Computed values

[DFT-r2SCAN] LiLa2FeO6 (No. 148): effective mass of electrons = 3.07 mₑ
[linear response in r2SCAN] NbPd (No. 123): electron-phonon coupling constant = 0.55
[DD-r2SCANH with spin-orbit coupling] β-PbF2: smallest vertical gap relative to the band gap Eg, both from DD-r2SCANH = 0.13 eV
[DFT-r2SCAN] γ-AgI: electronic dielectric permittivity εel (r2SCAN meta-GGA) = 4.71; vs lab value: electronic permittivity 4.9 (zincblende)
[DFT-HSE06] Th3P4-type Th3Sb4: average volume per atom = 29.8 A^3/atom; vs lab value: volume 29.51 Å³/atom (diffraction)
[r2SCAN+D4] CuNbBr3Cl3 (No. 146): density ρ = 3.79 g cm⁻³
[r2SCAN+D4] Li2CN2 (No. 139): total magnetic moment per atom = 0.00 μB per atom
[DFT-r2SCAN] Cu3VSe4 (P-43m): electron effective mass for density of states calculations = 4.104 mₑ, smallest principal value of the conduction-band effective mass tensor = 2.03 mₑ, largest principal value of the conduction-band effective mass tensor = 2.03 mₑ, energy separation to the next conduction band at the CBM = 0.27 eV, hole density-of-states effective mass = 1.829 mₑ, hole effective mass in the lightest direction = 0.76 mₑ
[r2SCAN, from the optical spectrum] Nb2BTe2 (No. 164), wavelength: 633, thickness: 10: intraband plasma frequency = 2.92 eV
[DFT-r2SCAN] LaMg2As2 (P-3m1): average volume per atom = 24.1 A^3/atom
[DFT-r2SCAN] Ca2(HF)2(AsF6)(HF2)2F (No. 95): density ρ = 3.02 g cm⁻³, signed distance to the hull of all other phases (positive above) = -2 meV atom⁻¹, energy of cohesion = 4.04 eV atom⁻¹
[DFT-r2SCAN] TmTl9 (No. 123) (remark: 4f moments left out; the magnetic order is undecided): maximum local magnetic moment = 0.18 Bohr magnetons, μ0M = 0.01 T, unsigned degree of spin polarisation at EF = 3 %, E(lowest non-FM order) − E(FM) = 0.0 meV per magnetic atom